r2SCAN0 gives α-LiZnPO4 a heat of formation of -2.41 eV/atom.
DFT (PBEsol) gives Ba8Sn4S15 (space group #29) a heat of formation of -1.51 eV/atom.
BEEF-vdW predicts that chalcostibite CuSbS2 has a heat of formation of -0.26 eV/atom. When CuSbS2 (Pnma) is measured, the formation enthalpy is -126.9 kJ/mol (powder, 298 K, EMF with a Cu+ solid electrolyte).
DFT (PBEsol) gives KAg2PS4 (space group I-42m) a heat of formation of -0.49 eV/atom.
revPBE predicts that D019 YAl3 has a heat of formation of -0.43 eV/atom. Experimentally, YAl3 (P63/mmc) has a formation enthalpy of -185.6 kJ/mol (Calvet calorimetry).
BEEF-vdW, with its ensemble's spread gives CoCr2O4 spinel a heat of formation of -1.73 eV/atom. In the lab, CoCr2O4 (Fd-3m) shows a formation enthalpy of -1430 kJ/mol (298 K, thermochemical tables).
BEEF-vdW gives Rb5Li6B11O22 (space group #5) a heat of formation of -2.35 eV/atom.
revPBE gives Hf2SnC MAX phase (space group P63/mmc) a heat of formation of -0.72 eV/atom.
B3LYP gives magnesite (MgCO3) a heat of formation of -2.20 eV/atom. In the lab, it shows a formation enthalpy of -1096 kJ/mol (298 K).
MACE-MPA-0 (a learned potential that was trained on PBE), at its own relaxed structure and not DFT's gives VCl3 (space group #148) a heat of formation of -1.24 eV/atom. In experiments on it, the formation enthalpy is -573 kJ/mol (298 K).
DFT (PBEsol) gives zinc-blende GaAs (space group F-43m) a heat of formation of -0.32 eV/atom. Measurements on GaAs (F-43m) find a formation enthalpy of -71 kJ/mol (298 K).
revPBE+D3 predicts that Fe2BP3O12 (space group #176) (remark: D3 may have made this false) has a heat of formation of -1.89 eV/atom.
r2SCANh predicts that chernovite (YAsO4) has a heat of formation of -2.64 eV/atom.
r2SCAN0 gives KOs2O6 (space group Fd-3m) a heat of formation of -1.18 eV/atom.
DFT (PBEsol) predicts that B2 RuAl has a heat of formation of -0.63 eV/atom. Experimentally, RuAl (Pm-3m) has a formation enthalpy of -0.64 eV/atom.
rVV10 gives α-Na2IrO3 a heat of formation of -1.39 eV/atom.
LAK predicts that B1 GdAs has a heat of formation of -1.56 eV/atom. As measured, GdAs (Fm-3m) has a formation enthalpy of -74.4 kcal/mol, or -1.61 eV/atom (NaCl structure).
revPBE+D3 predicts that C40 CrSi2 (space group #180) has a heat of formation of -0.62 eV/atom. Measurements on it find a formation enthalpy of -24 kcal/mol (C40).
HSE06 hybrid DFT gives Pb2(VO)3(SeO3)5 (space group #62) a heat of formation of -1.44 eV/atom.
B3LYP gives fluorite-type LuH2 (space group #225) a heat of formation of -0.71 eV/atom. Experimentally, it has a formation enthalpy of -208 kJ/mol.
DFT (PBE) predicts that beta-CdP2 has a heat of formation of -0.16 eV/atom.
r2SCAN meta-GGA gives Sm2Mn3Sb4S12 (space group #12) a heat of formation of -1.03 eV/atom.
vdW-DF2 predicts that rutile CrO2 (space group #136) has a heat of formation of -2.24 eV/atom. Experimentally, it has a formation enthalpy of -599 kJ/mol (298 K, thermochemical tables).
RPBE predicts that B2 RhAl (space group #221) has a heat of formation of -1.06 eV/atom. In the lab, it shows a formation enthalpy of -212.7 kJ/mol (powder, direct synthesis calorimetry).
revTPSS gives Ni3Sn-type LaAl3 a heat of formation of -0.44 eV/atom. Measurements on LaAl3 (P63/mmc) find a formation enthalpy of -176 kJ/mol, or -0.456 eV/atom (powder, direct calorimetry).
BEEF-vdW predicts that HgCdSBr (space group #65) has a heat of formation of -0.24 eV/atom.
r2SCAN0 predicts that TlAsSe2 (space group P21/c) has a heat of formation of -0.31 eV/atom.
vdW-DF3-opt2 gives CoS2 (space group Pa-3) a heat of formation of -0.50 eV/atom. In experiments on it, the formation enthalpy is -153.1 kJ/mol (cubic, 298 K).
LAK gives L12 YPd3 a heat of formation of -0.79 eV/atom. Measurements on it find a formation enthalpy of -316 kJ/mol (direct synthesis calorimetry).
r2SCANh predicts that A-type Ce2O3 has a heat of formation of -3.76 eV/atom. Measurements on Ce2O3 (P-3m1) find a formation enthalpy of -1801 kJ/mol (trigonal).
HSE06 hybrid DFT predicts that Ba2YInTe5 (space group #36) has a heat of formation of -1.53 eV/atom.
rev-vdW-DF2 predicts that BiPS4 (space group #73) has a heat of formation of -0.33 eV/atom.